Calculated properties

1. VGeP in P4/nmm, cell parameters taken from TaGeP: PBEsol+DMFT maximum long-time d-shell magnetic moment in the paramagnetic phase 0.206 μ_B, instantaneous d-shell moment (maximum over sites) 1.885 μ_B, m*/m_band 1.285
2. NaBaSb in P4/nmm: PET-OMat-S (machine-learned potential) E_f -0.8 eV/atom
3. CdMg3SeTe3 in P3m1: PET-MAD-S 1.6 (machine-learned potential) (remark: without LO-TO splitting) highest optical phonon frequency at Γ 304 cm⁻¹
4. wurtzite CdO, [1-100] axis strained uniaxially by -1%: DFT (r2SCAN) (remark: without LO-TO splitting) highest optical phonon frequency at Γ 445 cm⁻¹; vs observed: unstrained CdO (rocksalt, Fm-3m): highest zone-centre phonon 262 cm⁻¹ (infrared measurements)
5. Sn3ZrSe8 in P-3m1: SOGGA (remark: doubtful: it includes the strain energy of another functional's geometry) E_f -0.6 eV/atom
6. La2Ir2Zn in Immm, cell parameters taken from La2Ni2Zn: r2SCAN+rVV10 density of states N(E) averaged over approximately E_F ± 0.2 eV 0.672 states/eV per atom
7. AgCuTlInSe4 in I-4: DFT-LDA maximum phonon frequency at Γ (simulation cell) 218.6 cm⁻¹, AgCuIn2Se4–AgCuTl2Se4 mixing energy (I-42m endmembers as reference) 0.379 meV per atom
8. Cd2HgZnSe4 in Cm: WC calculated band gap 0.2 eV
9. CdZn3Se4 in P-43m: DFT (r2SCAN) E_f -0.8 eV/atom
10. Cs2NaAlH6 in Fm-3m: r2SCANh calculated band gap 3.3 eV
11. Hg2ZnSSe2 in P3m1: DFT-LDA (remark: doubtful: it includes the strain energy of another functional's geometry) E_f -0.4 eV/atom
12. LaPdCuZn in R3m, under biaxial strain of -3.6% in the (11-20) plane, other dimensions fixed: DFT (r2SCAN) lowest optical phonon frequency at Γ (imaginary shown as negative) 90.01 cm⁻¹
13. Sc4SiSeS2 in P2/m: DFT (PBEsol) Debye temperature from elastic constants 485.9 K
14. Td-WSe2: r2SCAN+D3(BJ) V/N 21 Å³/atom; vs observed: WSe2 (P63/mmc): volume 20.15 Å³/atom (diffraction)
15. body-centered tetragonal In: DFT (PBEsol) V/N 26 Å³/atom; vs observed: volume 25.49 Å³/atom (diffraction)
16. PbCdSnSe3 in P3m1, on the lattice of PbCdSnS3: PET-OMAD-S (machine-learned potential) (remark: without LO-TO splitting) highest optical phonon frequency at Γ 195 cm⁻¹
17. Zr4V4Al3Ga in Amm2: DFT (r2SCAN) E_f -0.3 eV/atom
18. MgHg3S4 in I-42m: TASK hole effective mass (harmonic mean over directions) 0.387 m₀
19. ZrMo3CN in Imm2: rev-vdW-DF2 (remark: doubtful: it includes the strain energy of another functional's geometry) E_f -0.5 eV/atom
20. Li2PbCl4 in C2/m: DFT (r2SCAN) theoretical density 3.310 g/cc, average nearest-neighbor distance ⟨d_NN⟩ 2.431 Å, a-axis length 13.22 Å, lattice parameter b 4.259 Å, c-axis lattice parameter 6.665 Å, ∠(a, c) of the conventional cell 104.0 °
21. InAl4As4Sb in Imm2: DFT (PBEsol) (remark: doubtful) static ε_r 13
22. Zn2SiO4 in Cmc21: LC-ωPBE V/N 9 Å³/atom; vs observed: Zn2SiO4 (R-3): volume 12.46 Å³/atom (diffraction)
23. FrK4Br5 in Immm: HLE16 (remark: doubtful) hole effective mass (harmonic mean over directions) 2.983 m₀
24. CaZn2Sn in Fm-3m: DFT (r2SCAN) density of states N(E) averaged over approximately E_F ± 0.2 eV 0.241 states/eV per atom, orientationally averaged unscreened plasma frequency 6.251 eV, orientationally averaged ρλ figure of merit 14.62 10⁻¹⁶ Ω m²